First-principles data

GGA-PBE gives N substituting for O (2-fold site) in PbCaTa2O6 [I-42m] (16.7% N) a density of electronic states g(E) within roughly 0.4 eV on either side of the Fermi level of 0.237 states/eV per atom. r2SCAN+D3(BJ) predicts that an ultrathin sheet of rhombohedral Sb₂Te₃ [R3̄m] (thickness of 3 layers) has a VBM depth below vacuum of 4.73 eV. PBE+D3(BJ) gives GaInSSe [P3m1] a mixing enthalpy with respect to P6̄m2 In₂SeS and P6̄m2 Ga₂SeS of 23.42 meV per atom. GGA-PBEsol gives BaLi₄P₂ [I4₁/amd] a single-crystal elastic constant C13 of 13.11 GPa, a single-crystal elastic constant C33 of 71.17 GPa and a single-crystal elastic constant C44 of 4.83 GPa. GGA-PBE predicts that the (11-20) surface of In4GaP5 [R3m] (8.2 Å film) has an E_vac − E_CBM of 3.88 eV. LDA predicts that the (112̄0) facet of CuPt-ordered InAs₀.₅Sb₀.₅ (thickness t = 6.6 Å) has a VBM depth below vacuum of 4.92 eV. SevenNet-0 (machine-learned potential) predicts that Ca₃MgSe₄ [Pm3̄m] has a formation energy of -1.79 eV per atom. GGA-PBEsol predicts that the (11-20) surface of FePtNi [P3m1] (5.3 Å film) has an E_surf of 2.34 J/m². GGA-PBEsol gives the (112̄0) facet of CoPd [R3̄m] (thickness t = 6.6 Å) a mean nearest-neighbour (NN) spacing of 2.471 Å, a slab thickness between the outermost nuclei of 5.349 Å and a smallest interatomic separation of 2.326 Å. PBE+D3(BJ) gives laitakarite (Bi₄Se₃) [R3̄m] a length of lattice vector a of 4.279 Å and a cell length c of 39.40 Å. In experiments on it, a = 4.27, c = 40 Å (diffraction). WC gives an ultrathin sheet of Bi₂S₃Sb₂Se₃ [Cm] (thickness of 2 layers) a computed E_gap of 0.33 eV. GGA-PBE gives a neutral O monovacancy (next to 1 W) in α-O₃W [P4/nmm] (tungsten-rich, 32 atoms/cell) a formation energy E_f of 0.94 eV. GGA-PBEsol predicts that the (001) facet of monoclinic HfO₂ [P2₁/c] (thickness t = 10.3 Å) has an E_surf of 1.70 J/m². SevenNet-l3i5 (machine-learned potential) predicts that the (11-20) surface of ScIn2GaO6 [P-6m2] (3.4 Å film) has an E_surf of 0.80 J/m². LDA gives the (001) facet of MgO [Fm3̄m] (thickness t = 4.2 Å) an E_vac − E_CBM of 2.09 eV. In the lab, MgO (Fm-3m) shows an electron affinity of 1 eV. GGA-PBEsol predicts that an Al dopant on a Si site (site 3 of 4) in Ni₂PdSi₄Ti [Pm] (doped with 6.25% aluminum) has a length of lattice vector a of 5.666 Å, a lattice constant b of 2.967 Å, a cell length c of 6.406 Å, a ⟨d⟩ from the doped site to its 10 NNs of 2.716 Å and a relative variation of the volume per atom of 0.653 %. GGA-PBE gives cassiterite (O₂Sn) a length of lattice vector a of 4.832 Å and a cell length c of 3.243 Å. When it is measured, a = 4.742, c = 3.189 Å (tetragonal, powder, XRD Rietveld refinement). MACE-MPA-0 (machine-learned potential) gives ordered Sb₂Se₀.₅Te₂.₅ [Cm] a Hill shear modulus of 12.26 GPa and a Young's modulus (Voigt–Reuss–Hill average) of 30.41 GPa. r²SCAN predicts that CN₃Nb₆Si₂ [Amm2] has a crystallographic density Dx of 7.061 g/cm^3, a mean nearest-neighbour (NN) spacing of 2.273 Å, a length of lattice vector a of 6.380 Å, a lattice constant b of 2.960 Å, a cell length c of 16.63 Å and an avg. distance from C to its 6 NNs of 2.334 Å. GGA-PBE predicts that the (010) surface of Ru2PtNi [Cm] (5.3 Å film) has a WF of 4.59 eV. GGA-PBEsol predicts that the (110) facet of cubic InN (thickness t = 10.7 Å) has a computed E_gap of 0.39 eV. Experiment gives bulk InN (zincblende, F-43m) a band gap of 0.61 eV (direct). SevenNet-l3i5 (machine-learned potential) predicts that Ge₃HfO₈ [C2/m] has a V/N of 10.5 Å³/atom. LDA predicts that the (100) facet of ordered NbAs₀.₅P₀.₅ [Imm2] (thickness t = 5.0 Å) has an E_surf of 2.84 J/m². HSE predicts that a Ga dopant on an Al site in AlN₃Sc₂ [P2₁/m] (1-in-4 replacement) has a computed largest eigenvalue gap in the neighborhood of the Fermi level of 1.515 eV and a computed energy gap between occupied and unoccupied states of 1.515 eV.